[PET-OMat-S (machine-learned potential)] Sn3ZnSe4 in Amm2: VRH shear modulus G = 11.71 GPa, VRH Young's modulus = 30.73 GPa, ν_H = 0.312, polycrystalline longitudinal sound velocity = 2.775 km s⁻¹, transverse elastic wave velocity in the polycrystal = 1.452 km s⁻¹, elastic Debye temperature θ_D = 160.1 K
[DFT (PBEsol)] orthorhombic Ti₂VSi₂Ge in Cmmm (remark: without LO-TO splitting): highest optical phonon frequency at Γ = 391 cm^-1
[G0W0+BSE] GaPbIO6 in P312: binding energy E_b of the lowest-energy direct exciton = 0.533 eV, spectral position of the lowest-energy bright exciton = 4.291 eV, 589 nm refractive index with excitonic contributions included = 2.014
[r2SCAN meta-GGA] tetragonal CdZn₃Te₄ in P4̄m2, biaxial ε_∥ = +0.8%, (001) plane (remark: without LO-TO splitting): highest optical phonon frequency at Γ = 189 cm^-1
[HSE06 hybrid DFT] CuCdAlTe3 in Cm: volume per atom = 30.0 Å³/atom
[HSE06 hybrid DFT] rhombohedral BeCuAs in R3̄m, using the BeCuP cell parameters: calculated minimum vertical band gap = 2.204 eV
[r2SCAN meta-GGA] LaMoN3 in Pmc21: volume per atom = 13.4 Å³/atom
[r2SCAN meta-GGA] tetragonal Au₂ZnSiO₄ in I4̄: density = 8.707 g/cm^3, ⟨d_NN⟩ = 1.869 Å, unit cell dimension a = 5.000 Å, unit cell dimension c = 8.412 Å, average distance from the Au site to its 4 nearest neighbors = 2.416 Å
[BEEF-vdW] tetragonal In₂PSb in I4̄2d: VRH shear modulus G = 23.24 GPa, VRH Young's modulus = 59.24 GPa, elastic stiffness constant C11 = 65.22 GPa, elastic stiffness constant C12 = 33.11 GPa, elastic stiffness constant C13 = 33.49 GPa, elastic stiffness constant C33 = 63.50 GPa
[r2SCAN meta-GGA] Hg3Zn2SeTe4 in R3m: volume per atom = 31.4 Å³/atom
[HSE06 hybrid DFT] rhombohedral YAuO₂ in R3̄m: calculated band gap E_g = 3.64 eV
[HSE06 hybrid DFT] cubic Ba₂RuZnO₆ in Fm3̄m, [111] axis strained by +2%, remaining dimensions unchanged (remark: not the ground state): DOS spin polarization near E_F = 100 %
[GFN1-xTB (tight binding)] Al2PAs in P3m1, +2.4% biaxial strain in the (0001) plane, other dimensions held: strain energy per atom = 12.11 meV/atom, average in-plane normal stress (+ tensile, − compressive) = 3.514 GPa
[vdW-DF2] trigonal RbK₂Nb₃O₉ in P3m1: volume per atom = 14.3 Å³/atom
[HSE06 hybrid DFT] tetragonal YScP₂ in P4/mmm (remark: doubtful: it includes the strain energy of another functional's geometry): E_mix (ref. ScP and YP, both Fm3̄m) = 52.62 meV/atom
[DFT (PBEsol)] RuPd in P4/nmm: bulk resistivity at room temperature = 8.9 uOhm cm
[r2SCAN meta-GGA] triclinic ScBiS₂ in P1 (remark: doubtful): effective mass of electrons = 0.50 mₑ
[HSE06+D3(BJ)] monoclinic hafnium triselenide in P2₁/m, uniaxial strain ∥ [010]: -0.75%: calculated band gap E_g = 0.52 eV [experiment: unstrained HfSe3 (P21/m): band gap = 1.02 eV]
[HISS] orthorhombic PtNiGeSi in Pmc2₁: volume per atom = 13.9 Å³/atom
[PET-OMat-S (machine-learned potential)] monoclinic In₂GaAlSb₄ in Pm (remark: without LO-TO splitting): highest optical phonon frequency at Γ = 289 cm^-1
[DFT (PBEsol)] Cu2HgGeS2Te2 in Fmm2, on the lattice of Cu2HgSnS2Te2: average DOS within approximately ±0.2 eV of the Fermi level = 0.157 states/eV per atom
[HSE06 hybrid DFT] monoclinic MgMn₃SeTe₃ in C2: maximum site-projected spin moment = 4.444 μ_B
[DFT (PBEsol)] cubic ZrAgZn₂ in Fm3̄m: heat of formation = -0.21 eV per atom
[HSE06 hybrid DFT] cubic Mg₂ScAg in F4̄3m: bulk modulus B = 57 GPa
[r2SCAN meta-GGA] orthorhombic HfZr₃CN₂ in Imm2: average DOS within approximately ±0.2 eV of the Fermi level = 0.584 states/eV per atom
[r2SCAN meta-GGA] rhombohedral IrPt₃Rh₄ in R3̄m: average DOS within approximately ±0.4 eV of the Fermi level = 1.426 states/eV per atom, highest Γ-point phonon frequency of the simulation cell = 230.5 cm^-1, E_mix (ref. IrRh and PtRh, both R3̄m) = 21.22 meV/atom
[PET-MAD-S 1.6 (machine-learned potential)] P-Ti₃AlC, biaxial ε_∥ = +2.4%, (001) plane: strain energy per atom = 14.30 meV/atom, average in-plane normal stress (+ tensile, − compressive) = 6.545 GPa
[DFT-LDA] rhombohedral In₅N₃P₂ in R3̄m (remark: doubtful: it includes the strain energy of another functional's geometry): heat of formation = 0.11 eV per atom
[DFT (PBEsol)] NaLiTeO4 in I-4 (remark: without LO-TO splitting): highest optical phonon frequency at Γ = 769 cm^-1
[SevenNet-l3i5+D3(BJ) (machine-learned potential)] triclinic ZnCdAl₂Br₈ in P1: volume per atom = 30.7 Å³/atom
[r2SCAN+rVV10] trigonal Pd₃TeS₂Se₃ in P3m1: average DOS within approximately ±0.2 eV of the Fermi level = 0.415 states/eV per atom
[PET-OMat-S (machine-learned potential)] monoclinic AgSbSe in C2/m: lowest optical phonon frequency at Γ (imaginary shown as negative) = 22.13 cm^-1